First-principles data

1. tetragonal HgAg₂GeTe₄ (P4̄2c): r²SCAN+rVV10 volume 31.7 Å³ per atom
2. triclinic VSnO₂ (P1̄): r²SCAN+U+rVV10 volume 15.4 Å³ per atom
3. tetragonal Co₃YSi (I4̄m2): r2SCAN volume 14.7 Å³ per atom
4. W6Mn23 (R-3m): r2SCAN volume 13.2 Å³ per atom
5. cubic Ni₅Si₁₁ (Im3̄m), no spin: r2SCAN volume 13.2 Å³ per atom
6. hexagonal CrC (P6₃/mmc): r²SCAN+rVV10 volume 8.6 Å³ per atom
7. orthorhombic PdMg₂Ca (Cmcm): r2SCAN volume 23.1 Å³ per atom
8. Fe2Co3In (P-3m1): r2SCAN volume 12.6 Å³ per atom
9. NiCo3S4 (R-3m): r²SCAN+rVV10 volume 16.1 Å³ per atom
10. monoclinic Nb₂TiO₄ (Pm): r²SCAN+U volume 11.9 Å³ per atom
11. tetragonal RuFeMn₂ (P4/mmm): r2SCAN volume 13.3 Å³ per atom
12. orthorhombic CoFeSi (Pnma): PBEsol volume 10.3 Å³ per atom
13. monoclinic ZrMg₃O₅ (Pc): r2SCAN volume 10.5 Å³ per atom
14. LaGaO2 (P21/m): r2SCAN volume 17.7 Å³ per atom
15. tetragonal RuMnTiGe (I4̄m2): r2SCAN volume 14.0 Å³ per atom
16. W2CuSn (Pm): r2SCAN volume 19.2 Å³ per atom
17. W2GaSi2 (P4/nmm), no spin: r2SCAN volume 14.2 Å³ per atom
18. rhombohedral V₂Fe₄PbO₁₂ (R3m): r²SCAN+U volume 12.8 Å³ per atom
19. L10 PdMn (P4/mmm): r2SCAN volume 14.7 Å³ per atom [experimental value: volume 14.84 Å³/atom (diffraction)]
20. TaVGe2 (P21/m): r2SCAN volume 16.8 Å³ per atom
21. triclinic IrSnS₄ (P1̄): r²SCAN+rVV10 volume 20.9 Å³ per atom
22. monoclinic AlFeCu₂O₅ (Cc): r²SCAN+U volume 10.2 Å³ per atom
23. tetragonal Pt₂Y₂Te₅ (P4₂/m): r²SCAN+rVV10 volume 29.0 Å³ per atom
24. trigonal TaSiN₂H (P3m1): r²SCAN+rVV10 volume 10.7 Å³ per atom
25. rhombohedral BeLi₂F₄ (R3̄): r²SCAN+rVV10 volume 10.6 Å³ per atom [experimental value: volume 10.82 Å³/atom (diffraction)]
26. orthorhombic MoFeCsO₅ (Cmcm): r2SCAN volume 23.1 Å³ per atom
27. CuHgPCl (Cmmm): r²SCAN+rVV10 volume 23.4 Å³ per atom
28. orthorhombic TaSc₂CuN₄ (Fmm2): r2SCAN volume 11.0 Å³ per atom
29. cubic Co₈Fe₇Sb (Pm3̄m): r2SCAN volume 12.0 Å³ per atom
30. Lu3O4 (P-1): r2SCAN volume 14.9 Å³ per atom
31. orthorhombic ZrSc₂O (Cmmm): r2SCAN volume 17.6 Å³ per atom
32. triclinic Ti₉Fe₂₁O₄₀ (P1): r²SCAN+U volume 11.1 Å³ per atom